Simulation summary

Within r2SCAN, CoPd2 in Immm, no. 71 is found to have a V/N of 13.9 Å³ per atom. Within PBEsol, V7Ru in I4/mmm, no. 139 is found to have a V/N of 12.9 Å³ per atom. Pt2Co5Ni3 in P3m1, no. 156 (20 GPa) was studied in PBEsol, where its V/N equals 10.8 Å³ per atom. When TaCo3 (Pm-3m) is measured, the volume is 12.36 Å³/atom (diffraction). L12 TaCo3 in Pm-3m was studied in SevenNet-l3i5 (machine-learned potential), where its V/N equals 12.1 Å³ per atom. Mo2Co in I4/mcm, no. 140 was studied in EAM (force field), where its V/N equals 14.3 Å³ per atom. Within PBEsol, V4AgAuS8 in Cm, no. 8 (4.5 GPa) is found to have a V/N of 17.5 Å³ per atom. Within r2SCAN, KH2PO3Se in Cm is found to have a V/N of 14.8 Å³ per atom. Within r2SCAN, La4N2O3 in C2/m (+0.8% biaxial strain in the (001) plane) is found to have a V/N of 19.4 Å³ per atom. Within SG4, Ti3MnPd4 in P4/mmm, no. 123 (under biaxial strain of -1.6% in the (001) plane) is found to have a V/N of 14.3 Å³ per atom. Within PET-MAD-S 1.6 (machine-learned potential), TiNbZn4 in F-43m (-3% biaxial strain in the (001) plane) is found to have a V/N of 14.1 Å³ per atom. Within HSE06, AuSi4Sb2 in C2/m, no. 12 is found to have a V/N of 21.5 Å³ per atom. Experiment gives unstrained As (R-3m) a volume of 21.30 Å³/atom (4 K, diffraction). Within PET-OMat-S+D3(BJ) (machine-learned potential), gray As in R-3m, no. 166 (under biaxial strain of -1.2% in the (0001) plane) is found to have a V/N of 20.9 Å³ per atom. CoC4N2H4Br2 in Cmmm was studied in rVV10, where its V/N equals 12.1 Å³ per atom. Within r2SCAN+D3(BJ), InSeCl7 in P1, no. 1 (2 GPa) is found to have a V/N of 25.1 Å³ per atom. CrMnAl in I4mm was studied in PBEsol, where its V/N equals 11.7 Å³ per atom. AgC2Se2O6F6 in P-1, no. 2 was studied in rev-vdW-DF2, where its V/N equals 15.1 Å³ per atom.